r²SCAN run on NbSnSrN3 [P2_1/m] finished: calculated band gap = 0.69 eV
r2SCAN+rVV10 run on WHf2O7 [P-1], treated as non-magnetic finished: calculated band gap = 2.47 eV
r²SCAN run on BiGaO3 [Cmcm] finished: volume = 11.9 Å³ per atom
r2SCAN+rVV10 run on Ca3InSbTe3 [Pm-3m] finished: density = 4.92 g/cm³, energy above competing phases = 269 meV/atom, cohesive energy = 3.68 eV/atom, states at Fermi level = 0.48 per eV per atom
r²SCAN run on HfTiFe3Ga [R3m] finished: volume = 14.2 Å³ per atom
r²SCAN run on MoMg3N4 [C2] finished: volume = 10.3 Å³ per atom
the RPA on formation and cohesion (on r2SCAN's orbitals) run on OsB [I4_1md] finished: formation energy by the RPA = -0.14 eV per atom, cohesive energy by the RPA = 7.28 eV per atom
r2SCAN+rVV10 run on InScPt2Te5 [P3m1] finished: volume = 26.3 Å³ per atom
HSE run on CdMn4Se5 [Cmcm] finished: calculated band gap = 2.05 eV
r²SCAN run on SnFe6 [R-3m] finished: formation energy = 0.04 eV per atom
vdW-DF3-opt2 run on BiB4N4 [R-3m] finished: volume = 14.0 Å³ per atom
r²SCAN run on Pb3Zr6C2O [P6_3/mcm] finished: calculated band gap = 0.00 eV
r²SCAN run on Li5Fe4CoAs5 [P4/n] finished: volume = 15.5 Å³ per atom
r²SCAN run on SnNa2TeO6 [P2_1/c] finished: density = 5.65 g/cm³, energy above competing phases = 43 meV/atom, cohesive energy = 4.11 eV/atom
r²SCAN run on Rh5V3 [Amm2] finished: net magnetic moment = 0.00 μB per atom
r2SCAN+rVV10 run on CuNaTe(100) surface [F-43m] finished: surface energy = 0.28 J/m²
G₀W₀@r2SCAN run on Ba2V3(PF6)F18 [R32], start: r²SCAN finished: least direct gap by G0W0 from r2SCAN = 8.00 eV, excess of the least direct gap over the band gap by G0W0 from r2SCAN = 0.00 eV
r²SCAN run on Hf3GeC2 [Cmcm] finished: calculated band gap = 0.00 eV
r²SCAN run on hexagonal GaMn3 finished: bulk modulus = 85 GPa
rev-vdW-DF2 run on (N3S4)(NO3) [P21/c] finished: volume = 16.0 Å³ per atom [measured: volume 16.30 Å³/atom (diffraction)]
r²SCAN run on Mn3Te4 [C2/m] (remark: the magnetic order is undecided) finished: net magnetic moment = 1.86 μB per atom
r²SCAN run on Cu3Pd2Ni3 [R-3m] finished: density = 9.99 g/cm³, energy above competing phases = 79 meV/atom, cohesive energy = 4.22 eV/atom, states at Fermi level = 0.78 per eV per atom
r²SCAN run on Ga2Au(110) surface [Fm-3m] finished: surface energy = 0.82 J/m²
r2SCAN+rVV10 run on GaSb [R-3m] finished: formation energy = -0.12 eV per atom [measured: GaSb (F-43m): formation enthalpy -41.9 kJ/mol, or -0.217 eV per atom]
r²SCAN run on Cd4Hg3Te6I2 [P3m1] finished: density = 6.25 g/cm³, energy above competing phases = 28 meV/atom, cohesive energy = 1.88 eV/atom
r2SCAN+rVV10 run on Mg2SiSe4 [I-4] finished: net magnetic moment = 0.00 μB per atom
derived from the RPA on formation and cohesion (on r2SCAN's orbitals) run on Mo6SnS8 Chevrel phase finished: formation energy per S atom by the RPA = -1.34 eV
r2SCAN+U+rVV10 run on CrCoF7 [I-4] finished: volume = 11.8 Å³ per atom
r2SCAN+U run on Ca4V3O7 [R-3] finished: formation energy = -2.78 eV per atom
r²SCAN run on Co16Zn7MgS32 [P-43m] finished: volume = 15.8 Å³ per atom
r2SCAN+rVV10 run on GdBrF [P63mc], (10-12) surface (remark: may be polar) finished: surface energy = 0.41 J/m²
r²SCAN run on Nb8C [C2/m] finished: density = 8.33 g/cm³, energy above competing phases = 21 meV/atom, cohesive energy = 6.74 eV/atom, states at Fermi level = 1.04 per eV per atom